First-principles data

- vanadium(V) oxyfluoride (VOF3), neutral oxygen vacancy (Vac_O) in a sheet, calculated in a cell of 40 atoms: HISS (remark: doubtful) electron affinity χ 6.1 eV
- VNbO4 in P2/c, #13: DFT-PBEsol DOS near E_F (about ±0.4 eV) 0.478 states/eV per atom, spin polarization around the Fermi energy 94.70 %, largest single-site spin moment (m_max) 1.436 μB
- ZrCo2P2, (100)-cut slab, roughly 7 angstroms thick, using the ordered phase's crystallographic axes, outermost cobalt atoms replaced by manganese: DFT-HSE06 (remark: doubtful) work function 4.3 eV
- HfZr5Ru4 in P4/mmm, (110) surface, 6.9 Å film: optB88-vdW work function 4.4 eV
- Nb2AsP(010) surface in Imm2, #44, 5.1 Å thick film: PET-OMat-S (machine-learned potential) surface energy γ 2.2 J/m^2
- half-Heusler TiPtGe in F-43m, #216, molybdenum replacing titanium (Mo_Ti), on 1 of 8 sublattice sites: DFT-r2SCAN total spin moment m_s of the cell 2 μB, largest single-site spin moment (m_max) 1.379 μB
- post-perovskite magnesium metasilicate: DFT-HSE06 V/N 8 Å^3/atom [measured: MgSiO3 (Pbca): volume 10.39 Å³/atom (diffraction)]
- Y2ZrZn3(10-10) surface in P-3m1, #164, 8.4 Å thick film: DFT-HSE06 calculated E_gap 0.0 eV
- Y4CuIn in P21/m, (010) surface, 13.9 Å film: DFT-r2SCAN surface energy γ 1.1 J/m^2
- MoNi7 in P-6m2, #187: DFT-PBEsol DOS near E_F (about ±0.4 eV) 1.441 states/eV per atom
- rhombohedral lanthanum ferrite: MS-PBEl net spin moment 0.9 μ_B/atom [measured: LaFeO3 (orthorhombic perovskite, Pnma): saturation moment per atom 0.0088 μB (single crystal, in a saturating field, weak ferromagnetic moment of canted antiferromagnet, bulk)]
- chromium antimony trisulfide (CrSbS3) in Pnma, #62: PET-OMat-S (machine-learned potential) V/N 21 Å^3/atom
- Sn2PtSe6 in R-3, #148, 2D sheet, thickness of 2 layers: vdW-DF3-opt2 ionization potential 6.1 eV
- Te2Se in R3m, #160, 2D sheet, 1-layer: TASK m_h* (harmonic average over directions) 0.632 m_e
- SrMg2Ag9 in R-3m, neutral Sr vacancy, 48-atom cell: DFT-PBEsol DOS near E_F (about ±0.4 eV) 0.321 states/eV per atom
- HfZrGa2 in I4_1md, #109: DFT-r2SCAN lowest Γ-point phonon frequency excluding acoustic modes (imaginary reported as negative) 64.89 cm⁻¹
- Co2Al5 in P6_3/mmc, #194, rhodium replacing cobalt (Rh_Co) (6-fold site), on 1 of 8 sublattice sites: DFT-PBEsol energy of substitution -0.6 eV
- K2AcBiTe4 in P2/m: BEEF-vdW formation enthalpy -1.1 eV atom⁻¹
- MnCo2Ge in Fm-3m, Pt substituting for Mn, 1 in 8: DFT-r2SCAN (remark: doubtful: the average over energy may be far from the value at the Fermi level itself, and can even change the other way) DOS near E_F (about ±0.4 eV) 0.364 states/eV per atom, spin polarization around the Fermi energy 49.39 %
- LaPd2Au(001) surface in Pmma, #51, 20.5 Å thick film: DFT-r2SCAN nearest-neighbor distance averaged over all atoms 2.768 Å, film thickness (nucleus to nucleus) 19.00 Å, minimum distance between any two atoms 2.672 Å
- Sr2TaN3 in C2/c, (001) surface, 6.2 Å film: DFT-HSE06 ionization potential 4.3 eV
- TaNi2Al3 in P4/mmm, #123: DFT-PBEsol DOS near E_F (about ±0.2 eV) 0.391 states/eV per atom, shear modulus (VRH average) 87.45 GPa, Young's modulus E in the Hill approximation 224.2 GPa, stiffness matrix element C11 280.0 GPa, stiffness matrix element C12 103.7 GPa, stiffness matrix element C13 140.2 GPa
- CuI2O6 in P2_1/m, #11: mBEEF largest single-site spin moment (m_max) 0.703 μB
- LiAlS2 in I-42d: DFT-r2SCAN shear modulus (VRH average) 24.16 GPa, Young's modulus E in the Hill approximation 62.32 GPa, stiffness matrix element C11 71.45 GPa, stiffness matrix element C12 30.36 GPa, stiffness matrix element C13 43.66 GPa, stiffness matrix element C33 67.84 GPa
- YAgS2 in P2_12_12_1, #19, iodine replacing sulfur (I_S) (site 2 of 2), on 1 of 16 sublattice sites: GAM (remark: doubtful: it includes the strain energy of another functional's geometry) energy of substitution 1.9 eV
- MgCdZnHgS4 in I-4: DFT-PBEsol V/N 23 Å^3/atom
- uranyl metaborate (UB2O6) in C2/c, #15, 2D sheet, thickness of 2 layers: HSE06+D3(BJ) (remark: doubtful) m_e* 6.98 m_e
- half-Heusler NaCdAs: PET-OMAD-S (machine-learned potential) lowest Γ-point phonon frequency excluding acoustic modes (imaginary reported as negative) 128.3 cm⁻¹
- NaAuI4O12 in P1, #1, zirconium replacing iodine (Zr_I) (site 2 of 4), on 1 of 8 sublattice sites: DFT-r2SCAN calculated energy of the lowest unoccupied state relative to the highest occupied state 0.771 eV
- MnAu6Ag2(100) surface in C2/m, #12, 8.6 Å thick film: MS-B86bl DOS near E_F (about ±0.2 eV) 0.312 states/eV per atom, largest single-site spin moment (m_max) 4.273 μB
- Sr4Sb2N(100) surface in I4/mmm, #139, 10.0 Å thick film: r2SCAN+SOC work function 3.6 eV
- Nb6WRh in Pm-3, #200, molybdenum replacing tungsten (Mo_W), on 1 of 4 sublattice sites: DFT-HSE06 energy of substitution 0.0 eV